DFT results

compound; symmetry; theory; remark; result; experiment
YFeScCrN4; Imma; r2SCAN; the magnetic order is undecided; magnetization M 0.25 Bohr magnetons per atom; -
vanadium(III) nitride; P6₃/mmc; r2SCAN; -; formation energy per atom -1.24 eV/atom; VN (Fm-3m): formation enthalpy -217.1 kJ/mol, or -1.125 eV/atom (combustion calorimetry)
Sc₂Re intermetallic; R3̄m; r2SCAN; -; magnetization M 0.30 Bohr magnetons per atom; -
BaYCuO3; P2/c; r2SCAN; -; formation energy per atom -2.67 eV/atom; -